Computed values

[r²SCAN+rVV10] InAlTe2 in P63mc: formation energy = -0.43 eV/atom
[DFT (r2SCAN)] Nb4C5 in No. 123: formation energy = -0.23 eV/atom
[DFT (r2SCAN)] Ca2Au9Zn2Sn in C222: formation energy = -0.43 eV/atom
[DFT (r2SCAN)] Na7EuBe8SiO4(AsO4)7 in P1: formation energy = -2.21 eV/atom
[DFT (r2SCAN)] Na2GeSeS2 in No. 36: formation energy = -0.93 eV/atom
[DFT (r2SCAN)] Sr2BaO3 in No. 71: formation energy = -2.88 eV/atom
[DFT (r2SCAN)] TiV47Ga15BC16 in Pm: formation energy = -0.49 eV/atom
[DFT (r2SCAN)] Ca2CoTaO6 in P21/c: formation energy = -2.83 eV/atom
[DFT (r2SCAN)] In2ZnSiN4 in No. 31: formation energy = -0.49 eV/atom
[DFT (r2SCAN)] Sc4N3H3 in C2/m: formation energy = -1.38 eV/atom
[r²SCAN+rVV10] Cr3Al4Cd2Te12 in No. 12: formation energy = -0.50 eV/atom
[HSEsol] In18TlSb5S36 in No. 6: formation energy = -0.55 eV/atom
[r²SCAN+rVV10] Au3Sr10LiO15 in No. 8: formation energy = -2.33 eV/atom
[HSEsol] NiGe2O6 in No. 136: formation energy = -1.43 eV/atom
[r²SCAN+rVV10] Ga2BeO4 in No. 148: formation energy = -2.37 eV/atom
[DFT (r2SCAN)] NbVO5 in Pnma: formation energy = -2.73 eV/atom
[DFT (r2SCAN)] Au2Pt3 in No. 63: formation energy = 0.04 eV/atom
[DFT (r2SCAN)] Lu2Co3Ga in P63/mmc: formation energy = -0.35 eV/atom
[DFT (r2SCAN)] YLaN2 in No. 33: formation energy = -1.64 eV/atom
[r²SCAN+rVV10] Cu4Bi4O4S5 in No. 139: formation energy = -0.73 eV/atom
[DFT (r2SCAN)] Zn3Ni in No. 185: formation energy = -0.14 eV/atom
[DFT (r2SCAN)] IrRhSb in No. 62: formation energy = -0.09 eV/atom
[hybrid DFT (HSE06)] ZnSO4 in Cmcm: formation energy = -1.50 eV/atom; vs lab value: ZnSO4 (Pnma): formation enthalpy -983 kJ/mol (powder, standard thermochemical table)
[hybrid DFT (HSE06)] stannite Cu2ZnGeSe4 in I-42m: formation energy = -0.49 eV/atom
[DFT (r2SCAN)] InReNbTa in No. 129: formation energy = -0.17 eV/atom
[DFT (r2SCAN)] Mg9Bi2O9 in No. 67: formation energy = -2.58 eV/atom
[DFT (r2SCAN)] NbY3O7 in No. 1: formation energy = -3.63 eV/atom
[r²SCAN+rVV10] Ru4TeSe7 in No. 4: formation energy = -0.51 eV/atom
[DFT (r2SCAN)] GeSi2 in No. 63: formation energy = 0.02 eV/atom
[DFT (r2SCAN)] Sr2Ca3SF8 in P-3m1: formation energy = -3.97 eV/atom
[DFT (r2SCAN)] Zr10ON10 in P1: formation energy = -2.02 eV/atom
[r²SCAN+rVV10] AgMg3GaTe5 in C2221: formation energy = -0.72 eV/atom